Calculated properties

Bi4Se7S (space group Cm), -1.6% uniaxial strain along [010] by r2SCAN+D3(BJ) => average volume per atom 27.2 Å3/atom
ZrCr4Se8 (space group P-3m1, #164) by DFT (PBEsol) => average volume per atom 19.4 Å3/atom
IrLi2AgH6 (space group P-3m1, #164), biaxially strained by +0.5% in the (0001) plane by HSE06 hybrid DFT => average volume per atom 10.9 Å3/atom
AgLaCa (space group I4mm, #107) by SevenNet-l3i5 (machine-learned potential) => average volume per atom 31.8 Å3/atom
AlGa2Ni4Gd (space group R-3m, #166) by r2SCAN meta-GGA => average volume per atom 14.3 Å3/atom
AlGa2ScN4 (space group Pm, #6), at 4 GPa by PET-OMAD-S+D3(BJ) (machine-learned potential) => average volume per atom 11.4 Å3/atom
W5Ti7 (space group Cmmm, #65), biaxially strained by +3% in the (001) plane by DFT (PBEsol) => average volume per atom 16.4 Å3/atom
CaSb (space group P6_3/mmc, #194), biaxially strained by +1.5% in the (0001) plane by PET-OMat-S (machine-learned potential) => average volume per atom 33.8 Å3/atom
AgIr3V2 (space group P4/mmm, #123) by PET-OMAD-S (machine-learned potential) => average volume per atom 14.0 Å3/atom
ZrGe (space group Pnma), at 2 GPa by DFT-LDA => average volume per atom 17.9 Å3/atom
D022 VAl3 (space group I4/mmm) by optPBE-vdW => average volume per atom 14.8 Å3/atom
Sc2GeO4 (space group Fd-3m, #227), at 16 GPa by HSE06 hybrid DFT => average volume per atom 12.0 Å3/atom
Cs2UO2Cl4 (space group C2/m) by DFT (PBEsol) => average volume per atom 28.6 Å3/atom [observed: volume 29.24 Å³/atom (diffraction)]
SnCr3 (space group Pm-3n, #223) by SevenNet-0 (machine-learned potential) => average volume per atom 13.3 Å3/atom
TiZrTe4 (space group P2/m, #10) by DFT-LDA => average volume per atom 26.2 Å3/atom
CdS (space group R3m), at 3 GPa by HSE06 hybrid DFT => average volume per atom 24.4 Å3/atom [observed: CdS (F-43m) at ambient pressure: volume 24.81 Å³/atom (diffraction)]
KC2N2I (space group C2/m, #12), uniaxial strain ε = -1% along [010] by PET-OMat-S+D3(BJ) (machine-learned potential) => average volume per atom 24.2 Å3/atom
Co3Ta (space group P6_3/mmc, #194) by HSE06 hybrid DFT => average volume per atom 11.5 Å3/atom [observed: Co3Ta (Pm-3m): volume 12.36 Å³/atom (diffraction)]
PtPd2CoTe6 (space group R-3, #148), at 0.5 GPa by HSE06 hybrid DFT => average volume per atom 22.7 Å3/atom
Mg2Pb5Se2Te5 (space group R3m, #160), biaxially strained by +1% in the (0001) plane by DFT (PBEsol) => average volume per atom 30.0 Å3/atom
RuCrTa2 (space group P4/mmm, #123) by DFT (PBEsol) => average volume per atom 14.9 Å3/atom
ZnPt2Sc (space group Fm-3m, #225) by DFT (PBEsol) => average volume per atom 15.6 Å3/atom
C6H16CoN10O8 (space group P-1, #2), biaxially strained by +3.6% in the (001) plane by r2SCAN+D3(BJ) => average volume per atom 8.8 Å3/atom [observed: unstrained C6H16CoN10O8 (P-1): volume 8.76 Å³/atom (193 K, diffraction)]
Ni3Fe4 (space group I4/mmm, #139) by PET-OMat-S (machine-learned potential) => average volume per atom 11.3 Å3/atom
Cu2RhIrMo4 (space group P4/mmm, #123), biaxially strained by -4.5% in the (001) plane by DFT (PBEsol) => average volume per atom 13.2 Å3/atom
tungsten carbide (space group P2_13, #198) by MACE-MPA-0 (machine-learned potential) => average volume per atom 10.3 Å3/atom [observed: WC (P-6m2): volume 10.38 Å³/atom (diffraction)]
ZrMnCuS4 (space group Imma, #74) by DFT (PBEsol) => average volume per atom 18.0 Å3/atom
PtLa2O4 (space group I4/mmm, #139) by r2SCAN meta-GGA => average volume per atom 15.2 Å3/atom
Ru2NiAl (space group P4/mmm) by DFT (PBEsol) => average volume per atom 12.5 Å3/atom
C20H12Cl2N4O4 (space group Cc, #9) by HSE06+D3(BJ) (remark: doubtful: the cell isn't fully relaxed) => average volume per atom 10.8 Å3/atom
Hg5STe4 (space group Imm2) by r2SCAN meta-GGA => average volume per atom 33.5 Å3/atom
AgSbS2 (space group Pnma), at 3 GPa by r2SCAN meta-GGA => average volume per atom 22.3 Å3/atom [observed: AgSbS2 (C2/c) at ambient pressure: volume 23.17 Å³/atom (diffraction)]